formula & space group & system & functional & remark & result & measured \\
\hline
TiBr$_{3}$ & - & nanosheet, uniaxial ε = +1.5% along the shortest lattice translation & DFT-PBE & - & density of states within about 0.2 eV of the Fermi level 0.525 states/eV per atom; spin polarisation near the Fermi level 99.98 %; largest spin moment on one atom 0.746 μB; energy relative to the unstrained cell 0.934 meV/atom; uniaxial stress, positive in tension 0.346 N/m & - \\
RuPdSi$_{4}$ & R$\bar{3}$m & +0.5% (0001) biaxial strain & MACE-MPA-0 (machine-learned potential) & doubtful: it relaxed to a cell whose proportions differ from the given one's by over 8% & energy relative to the unstrained cell 0.351 meV/atom; mean in-plane stress, positive in tension 0.748 GPa & - \\
Pt2Mo-type VNi2 & Immm & at 3 GPa & DFT-PBE & - & density of states within about 0.2 eV of the Fermi level 0.886 states/eV per atom; mean Fermi velocity 3.389 10⁵ m/s; Drude plasma energy (mean over directions) 5.279 eV; resistivity times mean free path, ρλ (mean over directions) 6.691 10⁻¹⁶ Ω m² & - \\
PbVN$_{2}$ & R$\bar{3}$m & 4 GPa & DFT-PBEsol & - & lattice constant a 2.970 Å; lattice constant c 19.15 Å; density 9.743 g/cm³; mean distance to the nearest neighbour 2.191 Å; shortest distance from N to its first shell of neighbours 2.004 Å; longest distance from N to its first shell of neighbours 2.004 Å & - \\
ReSeTe & - & nanosheet & DFT-PBE & - & density of states within about 0.2 eV of the Fermi level 0.765 states/eV per atom & - \\
Th$_{3}$Si$_{2}$ & P4/mbm & - & DFT-PBEsol & - & volume 24.7 Å³/atom & volume 25.50 Å³/atom (diffraction) \\
ordered In$_{0.5}$Ga$_{0.5}$N & R3m & - & optB88-vdW & doubtful: the gap is so narrow that the bands may be crossed or inverted & calculated smallest direct gap 0.077 eV & In0.5Ga0.5N (alloy, wurtzite, P63mc): band gap 1.75 eV (film, 295 K, optical absorption) \\
InAuSb$_{2}$ & P3m1 & - & SCAN & - & density of states within about 0.2 eV of the Fermi level 0.514 states/eV per atom; mean Fermi velocity 6.770 10⁵ m/s & - \\
B2 ZrRu & Pm$\bar{3}$m & - & LAK & - & density of states within about 0.2 eV of the Fermi level 0.227 states/eV per atom; mean Fermi velocity 7.054 10⁵ m/s & - \\
Ge7C & P3m1 & +0.8% biaxial strain in the (0001) plane & DFT-r2SCAN & - & strain normal to the (0001) plane -0.205 % & - \\
Mg$_{5}$CdO$_{6}$ & Cmmm & 5 GPa & DFT-PBEsol & - & electron effective mass 0.30 m_e & - \\
Pd2InBi & Pmn21 & - & DFT-PBE & - & density of states within about 0.2 eV of the Fermi level 0.439 states/eV per atom & - \\
ordered Ge$_{1.5}$Si$_{1.5}$N$_{4}$ & Pm & -1% (100) biaxial strain & DFT (LDA) & doubtful & electron effective mass 0.49 m_e & - \\
MoReS$_{2}$Se$_{2}$ & P3m1 & - & PBE+D3(BJ) & - & lattice constant a 3.182 Å; lattice constant c 12.43 Å; density 7.683 g/cm³; mean distance to the nearest neighbour 2.437 Å & - \\
TaMo & Pm-3m & +1.5% biaxial strain in the (111) plane & vdW-DF-cx & without LO-TO splitting & highest zone-center phonon 232 cm-1 & - \\
ordered CsSnCl$_{1.5}$Br$_{1.5}$ & P4mm & - & PBE+D3 & - & hole mass (harmonic mean over directions) 0.059 m_e; energy relative to the P-4m2 order -1.775 meV/atom & - \\
ordered In$_{0.5}$Ga$_{0.25}$Al$_{0.25}$N & P3m1 & - & GFN1-xTB (tight binding) & - & volume 15.0 Å³/atom & - \\
Pd$_{3}$As & I$\bar{4}$ & +2% equibiaxial strain in (001), other strain components zero & DFT-r2SCAN & - & mean distance to the nearest neighbour 2.521 Å; shortest distance from As to its first shell of neighbours 2.500 Å; longest distance from As to its first shell of neighbours 2.763 Å & - \\
CaYAl$_{8}$ & Cmmm & under uniaxial strain of -1.2% in the [010] direction & DFT-r2SCAN & - & density of states within about 0.2 eV of the Fermi level 0.539 states/eV per atom & - \\
CuAu-ordered AlGaAs2 & P-4m2 & - & DFT-HSE06 & - & calculated smallest direct gap 1.702 eV & - \\
LaTaO$_{4}$ & P$\bar{4}$m2 & 4.5 GPa & DFT-PBE & - & calculated band gap 2.06 eV & - \\
MoSSe & P-6m2 & +2% uniaxial strain along [11-20] & rev-vdW-DF2 & - & hole mass (harmonic mean over directions) 0.810 m_e; energy relative to the unstrained cell 4.007 meV/atom; uniaxial stress, positive in tension 3.421 GPa & - \\
α-MnSO$_{4}$ & - & +1.5% (100) biaxial strain & DFT-PBE & - & magnetic moment 0.83 μB/atom & - \\
ceria (CeO$_{2}$) & - & - & SCAN & doubtful & lowest optical phonon at the zone centre (negative if imaginary) 261.3 cm⁻¹ & - \\